Simulation summary

Calculations on KAlH4 (potassium aluminium hydride) (I41/a, no. 88) with a fit to the RPA's screening (on r²SCAN's bands) yield an inverse range of the screening of 1.16 Å⁻¹.

With PBEsol, harmonic, we obtain for LiBaInSb2 (I-4m2, no. 119) (element: Ba) a lowest optical phonon at Γ (negative if imaginary) by PBEsol of 61 cm⁻¹, a highest phonon at Γ without the LO shift by PBEsol of 284 cm⁻¹, a lowest phonon among the waves that double the cell (negative if imaginary) by PBEsol of 30 cm⁻¹, a most imaginary phonon (negative, or 0 if there is none) by PBEsol of 0 cm⁻¹, a top of the phonon spectrum by PBEsol of 297 cm⁻¹ and a mean phonon frequency by PBEsol of 124 cm⁻¹.

Calculations on TmAu2Ge2 (I4/mmm, no. 139) with r2SCAN (remark: 4f moments left out) yield a net magnetic moment of 0.00 μB per atom.

Calculations on Y(OH)3 (P21) with r2SCAN yield a formation energy of -2.08 eV per atom. As measured, Y(OH)3 (P63/m) has a formation enthalpy of -1435 kJ/mol (298 K).

Calculations on CsCl-type SmHg with PBE (remark: 4f moments left out) yield a net magnetic moment of 0.19 μB per atom.

Calculations on MgBe3H8 (P-4, no. 81) with r2SCAN yield a net magnetic moment of 0.00 μB per atom.

With r²SCAN+U, we obtain for Rb2PaWO6 (I4/mmm, no. 139) a largest atomic moment of 0.41 μB, a magnetisation of 0.00 T and a lead of parallel spins over the best other order of -24 meV per magnetic atom.

With r²SCAN+rVV10, we obtain for KHg2TlAs2 (P21/m, no. 11) a volume of 25.5 Å³ per atom.

With r2SCAN, we obtain for Gd2AuON (I-4m2, no. 119) a net magnetic moment of 0.00 μB per atom.

With r2SCAN, we obtain for L12 NbCo3 (Pm-3m) a formation energy of 0.00 eV per atom. In experiments on NbCo3 (phase not stated), the formation enthalpy is -14.1 kcal/mol (298 K).

Calculations on ZnMnF6 (R-3, no. 148) with r²SCAN+U yield a density of 4.16 g/cm³ and an energy above competing phases of -81 meV/atom.

Calculations on CaAl2O4 (P-1) with r2SCAN yield a volume of 10.8 Å³ per atom. Experimentally, CaAl2O4 (P21/c) has a volume of 12.73 Å³/atom (diffraction).

Calculations on hexagonal tripotassium bismuthide (P63/mmc, no. 194) with HSE06 yield a net magnetic moment of 0.00 μB per atom.

With r2SCAN, we obtain for KRh4As3 (P4/mmm, no. 123) a volume of 18.9 Å³ per atom.

Calculations on CrCl2F (Immm) with constrained RPA (on PBEsol's bands without spin) yield a repulsion U in the frontier d bands by constrained RPA of 3.6 eV, a Hund's coupling J in the frontier d bands by constrained RPA of 0.46 eV, a ratio U/W of the frontier d bands by constrained RPA of 2.83 and a ratio of the cost of moving an electron between two ions to its orbitals' spread by hopping of 4.10.

With r2SCAN, we obtain for La4Y2OsCd2 (Immm, no. 71) a volume of 30.7 Å³ per atom.

With a fit to the RPA's screening (on r²SCAN's bands), we obtain for PbBrCl (lead bromide chloride) (Pnma, no. 62) an inverse range of the screening of 1.23 Å⁻¹.

With r2SCAN, we obtain for Li2PtSi3 (P63/mmc, no. 194) a shear modulus of 68 GPa and a Young's modulus of 170 GPa.

Calculations on K2PdC2 (P-3m1) with r²SCAN+rVV10 yield a net magnetic moment of 0.00 μB per atom.

With r²SCAN+U, we obtain for Ni2Fe2O5 (C2/m, no. 12) a net magnetic moment of 0.00 μB per atom.

Calculations on LiCrVCl6 (R3, no. 146) with r²SCAN+rVV10 yield a formation energy of -1.78 eV per atom.

With PBE, we obtain for MgInAlS4 (I-4) a formation energy of -1.00 eV per atom.

With r²SCAN+U, we obtain for HgVO3 (Pnma, no. 62) a formation energy of -1.57 eV per atom.

Calculations on CsPtBr3 (Pm-3m) with r2SCAN yield a density of 6.44 g/cm³, an energy above competing phases of 150 meV/atom, a cohesive energy of 3.03 eV/atom and a states at Fermi level of 0.20 per eV per atom.

Calculations on Sc2Mo3Si (P63/mmc, no. 194) with PBE yield a density of 6.42 g/cm³, an energy above competing phases of 95 meV/atom, a cohesive energy of 5.54 eV/atom and a states at Fermi level of 1.00 per eV per atom.

With r2SCAN, we obtain for MgZn2-type CeOs2 a density of 15.81 g/cm³, an energy above competing phases of -109 meV/atom, a cohesive energy of 6.98 eV/atom and a states at Fermi level of 1.04 per eV per atom.

Calculations on HfPtSi (P-62m, no. 189) with r2SCAN yield a density of 13.82 g/cm³, an energy above competing phases of 59 meV/atom, a cohesive energy of 6.67 eV/atom and a states at Fermi level of 0.32 per eV per atom.

With PBE, we obtain for EuAu2In (Fm-3m, no. 225) a formation energy of -0.62 eV per atom.

With r²SCAN linear response, we obtain for B1 manganous oxide (transition: Néel) a magnon bandwidth by linear response of 46 meV.

Calculations on Cs3Ag3Bi2 (Cmcm, no. 63) with HSE06 yield a theoretical least direct gap of 1.04 eV.

Calculations on GaTeI (Pnnm) with r²SCANh yield a net magnetic moment of 0.00 μB per atom.

Calculations on CeAu4In2 (I4/mmm, no. 139) with PBE yield a largest atomic moment of 0.91 μB, a magnetisation of 0.00 T, a size of the spin polarisation at Fermi level of 0.0 % and a lead of parallel spins over the best other order of -2 meV per magnetic atom.